Computed values

| crystal | symmetry | case | functional | remark | result | measured |
|---|---|---|---|---|---|---|
| InZn2Hf3 | No. 123 | - | r2SCAN-L | - | average volume per atom 19.0 Å³/atom | - |
| GaCaBa2O | No. 123 | - | HSE06 hybrid DFT | doubtful: the cell and its end members may not have kept one structure | enthalpy of mixing ΔH_mix from the Pm-3m end members Ca3GaO and Ba3GaO 9.902 meV per atom | - |
| Sr3GeN3 | No. 148 | - | r2SCAN meta-GGA | - | density 4.732 g cm⁻³; mean nearest-neighbor separation 2.200 Å; unit-cell parameter a 9.676 Å; cell length c 9.802 Å; average distance from the Sr site to its 4 nearest neighbors 2.613 Å | a = 9.665 Å (single crystal, single-crystal X-ray diffraction) |
| Zn2GeSiP4 | No. 82 | - | optB88-vdW | doubtful | electron effective mass 0.47 m0 | - |
| Al2AsSb | No. 160 | uniaxial strain ε = +1% along [11-20] | r2SCAN meta-GGA | - | mean strain normal to the load axis -0.239 % | - |
| silicon(IV) oxide (SiO2) | No. 9 | (010) in-plane biaxial strain of +1.6%, no out-of-plane cell relaxation | r2SCAN meta-GGA | - | min. optical phonon freq. at Γ (imag. as negative) 35.30 cm⁻¹; mean electronic dielectric constant ε∞ 2.111; orientationally averaged refractive index in the long-wavelength limit 1.453 | unstrained SiO2 (amorphous): electronic permittivity = 2.13; unstrained SiO2 (tridymite, Cc): refractive index = 1.47 (at 589 nm, average over directions) |
| Zn3PdN | No. 221 | in the unit cell of PdCu3N | r2SCAN+rVV10 | - | DOS within ~0.2 eV of EF 0.309 states/eV per atom | - |
| InAlGaP3 | Cc | - | r2SCAN meta-GGA | - | formation energy -0.54 eV/atom | - |
| MnV3Ta2 | No. 166 | - | r2SCAN+rVV10 | - | formation energy -0.21 eV/atom | - |
| Bi2BaO4 | No. 166 | - | rVV10 | - | hole eff. mass (directional harmonic avg.) 1.106 m0 | - |
| Cu3ZrSc2 | No. 123 | - | MACE-MPA-0 (machine-learned potential) | - | min. optical phonon freq. at Γ (imag. as negative) 77.96 cm⁻¹ | - |
| NiCuAg8 | No. 65 | +3% (001) biaxial strain | r2SCAN meta-GGA | - | avg. in-plane stress (+ = tension) 2.319 GPa | - |
| TlInCd2F4Cl2 | I4mm | - | r2SCAN+SOC | - | calculated VBM–CBM gap 1.75 eV | - |
| AlMg3Ca2 | No. 166 | - | r2SCAN meta-GGA | - | e-ph resistivity at 300 K (I ∥ ab) 17.05 uOhm cm; ρph(300 K) along c 12.17 uOhm cm; λ 0.311; mean free path le of conduction electrons at 300 K 10.08 nm | - |
| MgCd3SeTe3 | Pm | on the lattice of MgCd3STe3 | HSEsol | - | calculated VBM–CBM gap 1.45 eV | - |
| WC-type MoN | P-6m2 | - | DFT (PBEsol) | - | B0 379 GPa | MoN (P63mc): bulk modulus = 345 GPa (powder, synchrotron X-ray diffraction in a diamond anvil cell) |
| GaRh2LaGe | No. 107 | - | PET-OMAD-S (machine-learned potential) | without LO-TO splitting | highest optical phonon frequency at Γ 252 cm⁻¹ | - |
| AgBa2N | No. 160 | - | AK13 | - | calculated lowest direct bandgap 1.208 eV | - |
| SnSiS4 | I-4 | - | GLLB-SC | doubtful | electron effective mass 0.55 m0 | - |
| Zn2Pt2Ba | No. 139 | shear strain of +3.38% between the [100] and [001] directions | WC | - | DOS within ~0.2 eV of EF 0.377 states/eV per atom | - |
| Al3InP2Sb2 | No. 8 | - | vdW-DF3-opt2 | - | calculated VBM–CBM gap 0.98 eV | - |
| CdAs2 | I4122 | +1.6% uniaxial strain along [001] | DFT-LDA | doubtful: the gap is so narrow that the bands may be crossed or inverted | calculated VBM–CBM gap 0.08 eV | unstrained CdAs2 (I4122): band gap = 1.0 eV (approximate value, crystalline) |
| Hf2ZrS2Se4 | P3m1 | - | rVV10 | - | hole eff. mass (directional harmonic avg.) 0.271 m0 | - |
| CdRbSb | No. 194 | - | DFT (PBEsol) | - | average volume per atom 36.2 Å³/atom | - |